formula, space group, measured, method, remark, result
CaSbNO2, I4/mcm, -, hybrid DFT (HSE06), -, computed energy gap 0.91 eV
Ga3MgNi4, "R-3m, rhombohedral", -, WC, -, computed energy gap 0.00 eV
L10 MnPt, -, "band gap 0 eV (metallic, no gap)", HISS, -, computed energy gap 0.00 eV
Au9Ga2Zn, "P4/mmm, tetragonal", -, PET-OMat-S (machine-learned potential), without LO-TO splitting, maximum zone-center phonon frequency (no LO-TO splitting) 128 cm⁻¹